Crystal & Space group & Method & Result \\
\hline
quadruple perovskite LaCu$_3$Mn$_4$O$_{12}$ & - & a Pourbaix diagram (r²SCAN, with tabulated energies of ions and oxides) & worst-case fractional loss of atoms except O and H by dissolution or volatilisation at pH 14 for potentials from 0.6 to 1.5 V 88 %; PBR based on oxygen-containing solid products at the largest decomposition driving force (pH 14, 0.6 to 1.5 V) 0.4; maximum Pourbaix decomposition energy at pH 14 from 0.6 to 1.5 V 0.14 eV per atom \\
BeV2O6 & I-42d & DFT-r2SCAN & volume 18.1 Å^3/atom \\
Ni1 Si1 Yb2 & R3m, #160 & DFT-PBE & magnetization M 0.00 μB per atom \\
barium aluminate & P6$_3$22, #182 & DFT-r2SCAN & r2SCAN high-frequency relative permittivity 2.86 \\
Cd3 Mg1 & R-3m, #166 & DFT-r2SCAN & mass density 6.91 g/cm^3; E$_{hull}$ (compound itself excluded from the hull) 39 meV per atom; atomisation energy per atom 1.25 eV per atom; Fermi-level density of states 0.33 per eV per atom \\
B2 Be7 Ni1 & I4/mmm, #139 & DFT-r2SCAN & magnetization M 0.00 μB per atom \\
Ag3 K3 P2 & R-3m, #166 & DFT-r2SCAN & volume 26.4 Å^3/atom \\
Ho3Pd8Te4 & Pm-3m & DFT-r2SCAN & mass density 10.31 g/cm^3; Fermi-level density of states 0.31 per eV per atom \\